{"compound": "monoclinic C2N2S4", "space_group": "C2", "method": "HSE06", "calculated band gap [eV]": 3.61}
{"compound": "cubic CdEu2Pb", "space_group": "Fm-3m", "method": "r2SCAN", "energy of formation [eV per atom]": -0.60}
{"compound": "orthorhombic iodine pentoxide", "space_group": "Fdd2", "method": "r²SCAN+D4", "net moment [μB per atom]": 0.00}
{"compound": "Sc2TiNi2Si3", "space_group": "Cmcm", "method": "PBE", "largest atomic moment [μB]": 0.36, "magnetisation [T]": 0.07, "size of the spin polarisation at Fermi level [%]": 27, "lead of parallel spins over the best other order [meV per magnetic atom]": 6}
{"compound": "rhombohedral BiKTe2", "space_group": "R-3m", "method": "r²SCAN+rVV10", "shear modulus [GPa]": 18, "Young's modulus [GPa]": 44}
{"compound": "tetragonal CsAuCl3 perovskite", "space_group": "I4/mmm", "method": "HISS", "calculated band gap by HISS [eV]": 1.25, "calculated excess of the least direct gap over the band gap by HISS [eV]": 0.04}
{"compound": "monoclinic Fe3Na9S8", "space_group": "Cm", "method": "r2SCAN", "density [g/cm³]": 2.33, "energy above competing phases [meV/atom]": 45, "cohesive energy [eV/atom]": 3.43}
{"compound": "orthorhombic HfNaO4Sc", "space_group": "Amm2", "method": "r2SCAN", "energy of formation [eV per atom]": -3.33}
{"compound": "cubic rubidium selenide", "method": "r2SCAN", "calculated least direct gap [eV]": 2.51}
{"compound": "cubic rubidium antimonide", "method": "r2SCAN", "volume [Å³ per atom]": 43.2}
{"compound": "orthorhombic H4Mg2Ru", "space_group": "Cmcm", "method": "r2SCAN", "volume [Å³ per atom]": 10.0, "experiment": "volume 10.00 Å³/atom (diffraction)"}
{"compound": "rhombohedral ordered Na0.25Li0.75F", "space_group": "R-3m", "method": "r2SCAN", "density [g/cm³]": 2.78, "energy above competing phases [meV/atom]": 32, "cohesive energy [eV/atom]": 4.25}
{"compound": "hexagonal Be2Ni3Tm", "space_group": "P6/mmm", "method": "PBE", "remark": "4f moments left out", "net moment [μB per atom]": 0.00}
{"compound": "NaAlTiO4", "space_group": "P-6", "method": "r2SCAN", "net moment [μB per atom]": 0.00}
{"compound": "tetragonal AuGa3", "space_group": "P4/nmm", "method": "r2SCAN", "net moment [μB per atom]": 0.00}
{"compound": "HgCl", "space_group": "Cmcm", "method": "r²SCAN+rVV10", "volume [Å³ per atom]": 26.4, "experiment": "HgCl (I4/mmm): volume 27.35 Å³/atom (diffraction)"}
{"compound": "tetragonal AsBaNa", "space_group": "P4/nmm", "method": "r²SCAN+rVV10", "energy of formation [eV per atom]": -1.06}
{"compound": "SrEuZr2O6", "space_group": "Pmn21", "method": "r2SCAN", "volume [Å³ per atom]": 13.8}
{"compound": "ZrBi", "space_group": "P63/mmc", "method": "PBE", "net moment [μB per atom]": 0.00}
{"compound": "monoclinic LaRb2SbSe4", "space_group": "Cm", "method": "r²SCAN+rVV10", "net moment [μB per atom]": 0.00}
{"compound": "rhombohedral IrRuZn2", "space_group": "R-3m", "method": "r2SCAN", "energy of formation [eV per atom]": -0.08}
{"compound": "monoclinic Bi4O5Se", "space_group": "P2/c", "method": "r²SCAN+rVV10", "energy above competing phases [meV/atom]": 32}
{"compound": "orthorhombic Cl8STe", "space_group": "Fmm2", "method": "r²SCAN+D4", "density [g/cm³]": 2.59, "energy above competing phases [meV/atom]": -7}
{"compound": "rhombohedral CrNbO6Sn2", "space_group": "R3", "method": "r²SCAN+rVV10", "net moment [μB per atom]": 0.00}
{"compound": "Cd2Ga3CrO8", "space_group": "R-3m", "method": "r²SCAN+U", "density [g/cm³]": 6.37, "energy above competing phases [meV/atom]": 0}
{"compound": "orthorhombic AlCuSe4Sn", "space_group": "P222", "method": "r²SCAN with spin-orbit coupling", "band gap with spin-orbit coupling in r2SCAN [eV]": 0.38, "experiment": "AlCuSe4Sn (tetragonal): band gap 1.9 eV"}
{"compound": "orthorhombic CoPSi", "space_group": "Pmn21", "method": "r2SCAN", "net moment [μB per atom]": 0.05}
{"compound": "(PHCl2)(PF3)", "space_group": "P1", "method": "r²SCAN+D4", "energy of formation [eV per atom]": -1.51}
{"compound": "orthorhombic CaCu2S4Si", "space_group": "Pmn21", "method": "HSE06", "calculated least direct gap [eV]": 3.36}
{"compound": "monoclinic HgPdS2", "space_group": "C2/m", "method": "r²SCAN+rVV10", "net moment [μB per atom]": 0.00}
{"compound": "hexagonal Co6NiRh", "space_group": "P-6m2", "method": "PBE", "volume [Å³ per atom]": 11.4}
{"compound": "tetragonal Cu2MgSi2", "space_group": "I4/mmm", "method": "r2SCAN", "density [g/cm³]": 4.64, "cohesive energy [eV/atom]": 3.85, "states at Fermi level [per eV per atom]": 0.32}